DFT results

- Cd2OCl2 [Fddd]: r²SCAN+rVV10 formation energy -1.3 eV/atom
- Cd2ScSbO6 [R-3]: DFT-HSE06 formation energy -1.9 eV/atom
- KGaBr4 [I41/a]: r²SCAN+rVV10 formation energy -1.3 eV/atom
- Rb2K2CdP2 [R-3m]: r²SCAN+rVV10 formation energy -0.4 eV/atom
- BaB2P4 [C2]: r²SCAN+rVV10 formation energy -0.6 eV/atom
- Ni2PdSi [I4/mcm]: DFT-PBE formation energy -0.4 eV/atom
- K3Ta(O2)4 [I-42m]: DFT-r2SCAN formation energy -1.6 eV/atom
- NaMnZnGe2 [P4/nmm]: DFT-r2SCAN formation energy -0.1 eV/atom
- LiBa2TcO6 [Fm-3m]: vdW-DF-cx formation energy -2.4 eV/atom
- Sc3N2H2 [R-3m]: DFT-PBE formation energy -1.4 eV/atom
- BaGeI4 [P2/c]: r²SCAN+rVV10 formation energy -1.1 eV/atom
- Ca2MgAsN [Ima2]: DFT-r2SCAN formation energy -1.2 eV/atom
- LaBiNb2O8 [C2]: DFT-r2SCAN formation energy -2.9 eV/atom
- SrCd2Ge2 [I4/mmm]: r²SCAN+rVV10 formation energy -0.4 eV/atom
- Rh2AlGe2 [P-3m1]: DFT-r2SCAN formation energy -0.6 eV/atom
- YTi2O5F [Cm]: DFT-r2SCAN formation energy -3.6 eV/atom
- BaIn2Ga2 [I4/mmm]: DFT-r2SCAN formation energy -0.5 eV/atom
- Ti2N2IBr [Pmmn]: r²SCAN+D4 formation energy -1.5 eV/atom
- Ru2OsIr3Be2 [P4/mmm]: DFT-r2SCAN formation energy -0.3 eV/atom
- ThCoP [I41md]: DFT-r2SCAN formation energy -1.1 eV/atom
- CuSi4P3 [Amm2]: DFT-r2SCAN formation energy -0.2 eV/atom
- KCrSnSe4 [Pm]: r²SCAN+rVV10 formation energy -0.9 eV/atom
- Pt2Al3 [P-3m1]: rev-vdW-DF2 formation energy -1.0 eV/atom [experimental value: formation enthalpy -475 kJ/mol (quoted from the de Boer and Pretorius compilations)]
- NdIrPt2Be2 [Cmmm]: r²SCAN+rVV10 formation energy -0.9 eV/atom
- HfTiN [Cmmm]: DFT-PBE formation energy -1.2 eV/atom
- ZnGeTe2 [P3m1]: r²SCAN+rVV10 formation energy -0.2 eV/atom
- NaLiSiO3 [Cc]: DFT-r2SCAN formation energy -2.6 eV/atom
- SbF3 [R-3]: r²SCAN+rVV10 formation energy -2.5 eV/atom [experimental value: SbF3 (orthorhombic, Ama2): formation enthalpy -915.5 kJ/mol (298 K)]
- Cs2RbTlF6 [Fm-3m]: DFT-r2SCAN formation energy -2.7 eV/atom
- TlAg2RhF6 [R-3]: DFT-r2SCAN formation energy -1.6 eV/atom
- Ac2PBr [R-3m]: DFT-r2SCAN formation energy -1.7 eV/atom
- CoRh2Zn [Fm-3m]: DFT-r2SCAN formation energy -0.2 eV/atom